Computed values

crystal  space group  system  measured  method  remark  result
ordered Cd₀.₇₅Hg₀.₂₅S₀.₂₅Te₀.₇₅  R3m, no. 160  -  -  HSE06 hybrid DFT  -  theoretical minimum vertical band gap 0.614 eV
Ta₂WRu₃  Amm2, no. 38  -  -  PET-MAD-S 1.6 (machine-learned potential)  -  GH 46.25 GPa; modulus of elasticity (Hill average) 130.6 GPa; ν_VRH 0.412; longitudinal sound speed in the polycrystalline material 4.510 km s⁻¹; transverse sound velocity vt of the polycrystalline aggregate 1.748 km s⁻¹; Debye temperature ΘD from the average sound velocity 236.5 K
NiC₂N₂SeS  Cm, no. 8  under uniaxial strain of -1.5% in the [010] direction  -  TASK  -  theoretical band-gap energy 1.08 eV
BaCd₂O₃  P-3m1, no. 164  -  -  DFT (PBEsol)  -  lowest ω_opt(Γ) (< 0 if imaginary) 65.26 1/cm
InGaPSb  Pmm2  +1% biaxial strain in the (100) plane  -  HSE06 hybrid DFT  -  theoretical band-gap energy 0.19 eV
CsCl-type barium monotelluride  -  -0.5% (001) biaxial strain  -  DFT (PBEsol)  without LO-TO splitting  ω_max(Γ) 74 1/cm
Mg₂Ti₄CN  P-3m1, no. 164  -  -  optB86b-vdW  -  D(E) averaged from about 0.2 eV below to about 0.2 eV above EF 0.718 states/eV per atom
wolframite-type zinc molybdenum oxide  -  -  highest zone-centre phonon = 878 cm⁻¹ (powder, FT-Raman)  HSE06 hybrid DFT  without LO-TO splitting  ω_max(Γ) 917 1/cm
AgIn₂AsS₂  I-4m2, no. 119  under an applied pressure of 1 GPa  -  SevenNet-0 (machine-learned potential)  -  V/N 26.4 Å³/atom
TiV₅C₄N₂  C2, no. 5  -  -  SOGGA11  -  V/N 9.3 Å³/atom
ordered W₀.₅Mo₀.₅Ru₂Rh  Amm2, no. 38  -  -  LAK  doubtful: it includes the strain energy of another functional's geometry  ΔEf -0.12 eV atom⁻¹
Ca4AsP11  P1  -  -  DFT (PBEsol)  -  ΔEf -0.58 eV atom⁻¹